Computed values

compound & symmetry & case & functional & remark & result & observed \\
\hline
CuHg2BSe4 & C2 & - & PET-MAD-S 1.6+D3(BJ) (machine-learned potential) & - & mean atomic volume 22.1 A^3/atom & - \\
Fe7Co2 & P-3m1 & (10-10) slab, 10.3-Å-thick slab & GGA-PBEsol & doubtful & density of states N(E) averaged over approximately EF ± 0.2 eV 0.779 states/eV per atom; near-EF spin polarization -10.94 % & - \\
Al3B2As5 & Cm & Ge replacing As (next to 2 Al and 2 B), 1-in-25 replacement & DFT-LDA & doubtful: it includes the strain energy of another functional's geometry & ΔE_sub 1.08 eV & - \\
Hf2Ta3V2C7 & R3m & - & r2SCAN+rVV10 & doubtful: it includes the strain energy of another functional's geometry & ΔHf -0.81 eV per atom & - \\
L12 MnPt3 & Pm-3m & Si substituting for Mn, 1 in 8 & r2SCAN+rVV10 & - & ΔE_sub 0.87 eV & - \\
CdZnS2 & Cm & (010) surface, 9.8 Å film & GGA-PBEsol & - & IP 5.97 eV & - \\
MoFe4Pt & F-43m & - & BEEF-vdW & doubtful & density of states N(E) averaged over approximately EF ± 0.4 eV 0.803 states/eV per atom; near-EF spin polarization -9.11 %; largest on-site spin moment 1.878 μ_B & - \\
Ga2GeBi & I-42d & (110) slab, 4.2-Å-thick slab & GGA-PBEsol & - & density of states N(E) averaged over approximately EF ± 0.2 eV 0.243 states/eV per atom & - \\
AuCoS2 & P63/mmc & (11-20) slab, 5.0-Å-thick slab & r2SCAN+rVV10 & - & computed electronic band gap 0.00 eV & - \\
As2Te2S & C2/m & - & r2SCAN+D3(BJ) & - & calculated density 5.554 g/cm^3; ⟨dNN⟩ 2.604 angstrom; cell length a 13.79 angstrom; lattice parameter b 3.855 angstrom; unit-cell parameter c 9.890 angstrom; interaxial angle β in the conventional cell 95.94 degrees & - \\
VNi2Te3 & P21/m & neutral Ni-site vacancy (8-fold site), calculated in a cell of 24 atoms & rVV10 & - & mean radial shift ⟨Δr⟩ of the defect's first neighbours (negative if inward) -0.030 angstrom; maximum host-atom displacement 0.126 angstrom & - \\
PdNi5Te4Se4 & Imm2 & - & HSE & doubtful: it includes the strain energy of another functional's geometry & ΔHf -0.31 eV per atom & - \\
SrVAlS4 & P4/nbm & - & HISS & - & bulk modulus 38 GPa & - \\
Ti2Ru & P4/mmm & - & r²SCAN & - & density of states N(E) averaged over approximately EF ± 0.4 eV 0.780 states/eV per atom & - \\
beta′-MoO3 & P21/c & Ni replacing Mo (site 1 of 2), 1-in-8 replacement & r²SCAN & - & mean distance between the dopant and its 6 nearest neighbours 1.854 angstrom; volumetric strain based on volume per atom -3.388 % & - \\
Ba3Fe2ZnO9 & P-3m1 & - & HSE & - & net magnetic moment μ 0.40 μ_B/atom & - \\
Ti4MnSe8 & R-3m & P replacing Se (3-fold site), 1-in-16 replacement & GGA-PBEsol & - & cell length a 7.000 angstrom; unit-cell parameter c 18.67 angstrom; mean distance between the dopant and its 3 nearest neighbours 2.399 angstrom; volumetric strain based on volume per atom -0.435 % & - \\
Cu2ZnSnSe4 & I-42m & W replacing Cu, 1-in-8 replacement & PET-OMat-S+D3(BJ) (machine-learned potential) & - & ΔE_sub 3.07 eV & - \\
MgAg2Cu & Fmmm & - & HSE & - & density of states N(E) averaged over approximately EF ± 0.4 eV 0.252 states/eV per atom & - \\
MnCo2InN & P2/m & Bi replacing In, 1-in-6 replacement & r²SCAN & not the ground state & density of states N(E) averaged over approximately EF ± 0.4 eV 0.508 states/eV per atom; near-EF spin polarization -48.02 %; net μ_spin per cell 31.59 μ_B; largest on-site spin moment 3.107 μ_B & - \\
YAuIn & P31m & neutral In-on-Y antisite, 27-atom cell & GGA-PBEsol & - & density of states N(E) averaged over approximately EF ± 0.4 eV 0.421 states/eV per atom & - \\
MnAs2F12 & - & two-dimensional (2D) nanosheet & r²SCAN & - & electron affinity 5.70 eV & - \\
Cs2PdTe2 & Immm & (100) slab, 8.1-Å-thick slab & GGA-PBEsol & - & electron affinity 2.45 eV & - \\
YRhZn & - & film, in (10-10) orientation,, thickness: approx. 12 Å, indexing: ordered cell, substitution: Co for outermost Rh & HSE & - & density of states N(E) averaged over approximately EF ± 0.2 eV 0.314 states/eV per atom & - \\
MgAgSe2O6 & C2/m & Sb replacing Se, 1-in-6 replacement & GGA-PBEsol & doubtful: the average over energy may be far from the value at the Fermi level itself, and can even change the other way & density of states N(E) averaged over approximately EF ± 0.4 eV 0.289 states/eV per atom & - \\
NbW6Mo & Cmmm & Cr replacing W (site 2 of 3), 1-in-24 replacement & r²SCAN & - & cell length a 6.339 angstrom; lattice parameter b 8.980 angstrom; unit-cell parameter c 4.488 angstrom; mean distance between the dopant and its 8 nearest neighbours 2.722 angstrom; volumetric strain based on volume per atom -0.725 % & - \\
kagome metal KV3Sb5 & - & neutral Sb-site vacancy (3-fold site), calculated in a cell of 27 atoms & r²SCAN & - & mean radial shift ⟨Δr⟩ of the defect's first neighbours (negative if inward) -0.020 angstrom; maximum host-atom displacement 0.188 angstrom & - \\
MgLaPdAg & R3m & (11-20) slab, 9.3-Å-thick slab & optB88-vdW & - & density of states N(E) averaged over approximately EF ± 0.2 eV 0.632 states/eV per atom & - \\
Ni2SiO4 spinel & - & - & LDA+U & - & largest on-site spin moment 1.692 μ_B & Ni2SiO4 (Pnma): ordered moment = 2.03 μB (for Ni, 2 K, neutron powder diffraction) \\
Mg2YPt9 & P4/mmm & Cd replacing Mg, 1-in-4 replacement & optB88-vdW & doubtful: it includes the strain energy of another functional's geometry & ΔE_sub 1.78 eV & - \\
PdAuAgIn & I-4m2 & (100) slab, 8.3-Å-thick slab & r²SCAN & - & density of states N(E) averaged over approximately EF ± 0.2 eV 0.369 states/eV per atom & - \\
β-Nb2C & - & - & HSE & - & density of states N(E) averaged over approximately EF ± 0.4 eV 0.328 states/eV per atom & - \\